Calculated properties

tetragonal ordered ZnSe$_{0.2}$Te$_{0.8}$ (space group I-4, no. 82)
functional: r²SCAN+rVV10
heat of formation: -0.58 eV per atom

orthorhombic NbMoSi (space group Fmmm, no. 69)
functional: LDA
remark: doubtful: it includes the strain energy of another functional's geometry
heat of formation: -0.45 eV per atom

hexagonal Ti$_2$RhPtAl$_2$ (space group P-6m2, no. 187)
functional: OFR2
heat of formation: -0.85 eV per atom

monoclinic In$_3$AlNAs$_3$ (space group Cm, no. 8)
functional: PET-OMat-S (machine-learned potential)
heat of formation: -0.17 eV per atom

cubic SrGa$_2$O$_4$ (space group Fd-3m, no. 227)
functional: LDA
remark: doubtful: it includes the strain energy of another functional's geometry
heat of formation: -2.36 eV per atom

monoclinic BeCd$_4$Se$_2$Te$_3$ (space group Cm, no. 8)
functional: SevenNet-l3i5 (machine-learned potential)
heat of formation: -0.51 eV per atom

rutile-type MgH$_2$
functional: r²SCAN
heat of formation: -0.27 eV per atom
experimental value: formation enthalpy -75.3 kJ/mol (298.15 K)

trigonal SrInP (space group P3m1, no. 156)
functional: PBEsol
heat of formation: -0.68 eV per atom

monoclinic K$_3$GeSe$_3$ (space group C2/m, no. 12)
functional: WC
heat of formation: -1.07 eV per atom

tetragonal BaSr$_2$CaPd (space group P4/mmm, no. 123)
functional: HSE06
remark: doubtful: it includes the strain energy of another functional's geometry
heat of formation: -0.32 eV per atom

MgPb4S5 (space group R-3m)
functional: MS1
remark: doubtful: it includes the strain energy of another functional's geometry
heat of formation: -0.66 eV per atom

orthorhombic In$_3$AlP$_2$Sb$_2$ (space group Cmm2, no. 35)
functional: PBEsol
heat of formation: -0.14 eV per atom

CuAu-ordered CuInS$_2$
functional: r²SCAN
heat of formation: -0.66 eV per atom
experimental value: CuInS2 (I-42d): formation enthalpy -221.7 kJ/mol, or -0.5744 eV/atom

tetragonal NaCuZnSnSe$_4$ (space group I-4, no. 82)
functional: SOGGA
heat of formation: -0.46 eV per atom

Ti2Ru3P2 (space group R3m)
functional: PET-MAD-S 1.6 (machine-learned potential)
heat of formation: -0.79 eV per atom

orthorhombic TaNb$_2$Cu$_6$In$_3$ (space group Cmmm, no. 65)
functional: r²SCAN+D3(BJ)+SOC
heat of formation: 0.06 eV per atom

orthorhombic TiNbRu$_3$Ag (space group Amm2, no. 38)
functional: LDA
remark: doubtful: it includes the strain energy of another functional's geometry
heat of formation: -0.15 eV per atom

tetragonal InGe$_2$Sb (space group I-42d, no. 122)
functional: r²SCAN
heat of formation: 0.06 eV per atom

CaAlLaGa (space group F-43m)
functional: OFR2
heat of formation: -0.41 eV per atom

rhombohedral Rb$_3$YI$_6$ (space group R-3, no. 148)
functional: AM05
remark: doubtful: it includes the strain energy of another functional's geometry
heat of formation: -1.55 eV per atom

hexagonal SrCd$_2$Al$_3$ (space group P6/mmm, no. 191)
functional: HSE06
remark: doubtful: it includes the strain energy of another functional's geometry
heat of formation: -0.11 eV per atom

trigonal Pt$_3$Ag$_2$Cu (space group P-3m1, no. 164)
functional: OFR2
remark: doubtful: it includes the strain energy of another functional's geometry
heat of formation: -0.10 eV per atom

ZnHg6Te7 (space group R3m)
functional: rev-vdW-DF2
remark: doubtful: it includes the strain energy of another functional's geometry
heat of formation: -0.11 eV per atom

tetragonal LaCuNiGe$_2$ (space group I-4m2, no. 119)
functional: PBEsol
heat of formation: -0.66 eV per atom